CdMg₄S₄Te (R3m, No. 160) | MACE-MPA-0 (machine-learned potential) | lowest zone-centre optic mode frequency (negative when imaginary): 27.81 1/cm
MnTi₂P₂O₁₀ (Fdd2, No. 43) | r²SCAN | net magnetization: 0.3 Bohr magnetons per atom
In₂PAs (P2₁3, No. 198) | PET-OMAD-S (machine-learned potential) | mean atomic volume: 24 Å³/atom
Ag₃BO₃ (R3̄c, No. 167) | GGA-PBE (remark: doubtful) | unit-cell edge length c: 14.57 angstrom [measured: a = 9.878, c = 13.512 Å (diffraction)]
InSbSe₂Te (R3m, No. 160) | optB88-vdW (remark: doubtful: the gap is so narrow that the bands may be inverted) | conduction-band effective mass: 0.24 m₀
LaPd₃Se₄ (Pm3̄n, No. 223), +0.75% (110) biaxial strain | PET-MAD-S 1.6 (machine-learned potential) | mean atomic volume: 22 Å³/atom
TaSbO₅ (I4mm, No. 107) | HSE06@PBE | calculated E_gap: 3.9 eV
Ru₂Ni₂CuAl₅ (P2/m, No. 10) | PET-OMat-S (machine-learned potential) (remark: without LO-TO splitting) | highest phonon wavenumber at q = 0 (without LO–TO splitting): 396 1/cm
In₂Ga₃P₅ (C2, No. 5) | GGA-PBEsol | mean atomic volume: 22 Å³/atom
Mn₃Fe₅ (Cmm2, No. 35) | MEAM (force field) | bulk modulus B: 159 GPa
Se₃As₂S₁₁ (P1̄, No. 2), ε_[001] = +0.8%, uniaxial | PBE+D3(BJ) | longest As–X distance (X = first-shell neighbor): 2.260 angstrom | mean transverse strain ε_trans: -0.112 %
CoCl₂, two-dimensional crystal | PBE+U | ionization potential: 7.4 eV
TaNb2AsO10 (P-4) | GGA-PBE | conduction-band effective mass: 0.59 m₀
InB₂N₂P (Cm, No. 8) | PET-OMat-S (machine-learned potential) | lowest zone-centre optic mode frequency (negative when imaginary): -52.52 1/cm
ZrTiSi₂ (Pmc2₁, No. 26) | PET-OMat-S (machine-learned potential) | mean atomic volume: 16 Å³/atom
Mg₆SnS₄Te₃ (Immm, No. 71), under biaxial strain of +1% in the (001) plane, other dimensions fixed | PET-OMAD-S+D3(BJ) (machine-learned potential) | strain-induced change in total energy: 1.890 meV atom⁻¹ | ⟨σ∥⟩ (tension positive): 1.417 GPa
YRe2SiC (Cmcm), +1.5% uniaxial strain along [001], other dimensions held | r²SCAN | calculated E_gap: 0.0 eV
MnFe2Pt4Ni5 (P4mm) | GGA-PBEsol | near-Fermi-level density of states (DOS, window half-width ≈ 0.4 eV): 0.905 states/eV per atom | spin polarisation in the vicinity of the Fermi level: -33.08 % | largest atomic spin magnetic moment: 3.434 μB
Cs₂MnPtI₆ (P3̄m1, No. 164) | PET-OMat-S (machine-learned potential) | enthalpy of formation: -0.9 eV/atom
MgZn₃O₄ (P3m1, No. 156), +1% (0001) biaxial strain | GGA-PBEsol | strain-induced change in total energy: 1.252 meV atom⁻¹ | ⟨σ∥⟩ (tension positive): 2.005 GPa
WMoS₄ (P6̄m2, No. 187) | PBE+D3(BJ) | mean atomic volume: 17 Å³/atom
half-Heusler ScNiSb (F-43m) | GGA-PBE | density ρ: 6.531 g/cm³ | average distance from each atom to its closest neighbor: 2.650 angstrom | cell parameter a: 6.120 angstrom | average nearest-neighbor distance at the 4-coordinate Sc site: 2.650 angstrom [measured: a = 6.07 Å (X-ray diffraction)]
W₂MoReS₈ (P3m1, No. 156) | LDA (remark: doubtful: it includes the strain energy of another functional's geometry) | enthalpy of formation: -0.8 eV/atom
SiGe (P63mc), -3% biaxial strain in the (0001) plane | Tersoff (force field) | lowest zone-centre optic mode frequency (negative when imaginary): 77.42 1/cm